crystal & space group & system & theory & remark & result & lab value \\
\hline
Sb2S2Se & R-3m & at 4.5 GPa & HSE12 & - & theoretical smallest direct gap 0.576 eV & Sb2S2Se (alloy, Pnma): band gap 1.42 eV (film, optical transmission) \\
cubic ordered FrBa0.5Sr0.5F3 & Fm-3m, cubic & -1% biaxial strain parallel to (111) & HISS & - & theoretical smallest direct gap 8.405 eV; strain energy per atom 0.685 meV atom⁻¹; mean in-plane normal stress in the tension-positive convention -0.466 GPa & - \\
tetragonal CsLiNaS4Ta & I-4, tetragonal & - & HSE06 hybrid DFT & - & theoretical smallest direct gap 3.585 eV & - \\
ZnIn2Se4 & R3m & on the lattice of ZnIn2S4 & TASK & - & theoretical smallest direct gap 1.277 eV & unstrained ZnIn2Se4 (alloy, I-42m): smallest direct gap 1.82 eV \\
tetragonal ordered CaS0.2Te0.8 & I-4m2, tetragonal & - & DFT-LDA & - & theoretical smallest direct gap 2.522 eV & - \\
monoclinic MgS6V2 & C2/m, monoclinic & +3% biaxial strain in (001), no Poisson relaxation & HSE06 hybrid DFT & - & theoretical smallest direct gap 1.492 eV & - \\
rhombohedral Cd4SeSnTe4 & R3m, rhombohedral & - & PBEsol+D3(BJ) & - & theoretical smallest direct gap 0.394 eV & - \\
rhombohedral ordered CdS0.25Se0.25Te0.5 & R3m, rhombohedral & -1% biaxial strain parallel to (0001) & DSH+SOC & - & theoretical smallest direct gap 0.850 eV & - \\
rhombohedral BiNaO6Ti2 & R3, rhombohedral & - & HSE06 hybrid DFT & - & theoretical smallest direct gap 4.153 eV & Bi0.5Na0.5TiO3 (rhombohedral perovskite, R3c): band gap 3.3 eV \\
trigonal ordered Sn0.25Si0.25Ge0.5 & P3m1, trigonal & - & r2SCAN0 & doubtful & theoretical smallest direct gap 0.830 eV & - \\
monoclinic AuCsKP & P21/m, monoclinic & P = 2 GPa & DFT-LDA & - & theoretical smallest direct gap 0.707 eV & - \\
rhombohedral Br2Ca & R-3m, rhombohedral & - & TASK & - & theoretical smallest direct gap 6.739 eV & - \\
tetragonal FNa & I4/mmm, tetragonal & - & HSE06 hybrid DFT & - & theoretical smallest direct gap 7.376 eV & FNa (Fm-3m): band gap 11.0 eV \\
orthorhombic BeSeTeZn & Pmm2, orthorhombic & under uniaxial strain of +1.5% in the [001] direction & HSE06 hybrid DFT & - & theoretical smallest direct gap 2.309 eV & - \\
SrPtO3 & Imma & - & GW (G0W0@r2SCAN) & - & theoretical smallest direct gap 1.034 eV & - \\
monoclinic SSb2SeTe & P21/m, monoclinic & - & HSE06+D3(BJ) & - & theoretical smallest direct gap 0.389 eV & - \\
orthorhombic As5Ga6InSb2 & Imm2, orthorhombic & +2% biaxial strain in (001), no Poisson relaxation & HSEsol & - & theoretical smallest direct gap 0.354 eV; strain energy per atom 9.185 meV atom⁻¹; mean in-plane normal stress in the tension-positive convention 2.859 GPa & - \\
orthorhombic AlBInP3 & Pmn21, orthorhombic & - & r2SCAN+D3(BJ)-ATM & - & theoretical smallest direct gap 0.755 eV & - \\
orthorhombic Au2S3Si & Cmc21, orthorhombic & - & DD-RSH-CAM & - & theoretical smallest direct gap 3.275 eV & - \\
hexagonal Al2BaO4 & P6322, hexagonal & under uniaxial strain of +1.5% in the [1-100] direction & B3LYP+SOC & - & theoretical smallest direct gap 5.981 eV; strain energy per atom 1.219 meV atom⁻¹; uniaxial stress (tension positive) 1.699 GPa & Al2BaO4 (P63): optical gap 6.5 eV (roughly, at 10 K, by ultraviolet excitation spectroscopy, on a powder) \\
orthorhombic ordered Ga0.6Al0.4As0.2Sb0.8 & Imm2, orthorhombic & +1.5% [010] uniaxial strain, lateral dimensions fixed & HSEsol & - & theoretical smallest direct gap 0.808 eV & - \\
trigonal ordered Mg0.125Hg0.875S0.125Se0.875 & P3m1, trigonal & with the lattice vectors of MgCd7SSe7 & HSEsol+SOC & doubtful: the gap is so narrow that the bands may be crossed or inverted & theoretical smallest direct gap 0.075 eV & - \\
triclinic O3TiZn & P-1, triclinic & -1% biaxial strain parallel to (001) & HSEsol & - & theoretical smallest direct gap 4.942 eV & unstrained O3TiZn (R-3): band gap 3.1 eV \\
RbIrS2 & R3m & - & evGW0@PBEsol & - & theoretical smallest direct gap 2.138 eV & - \\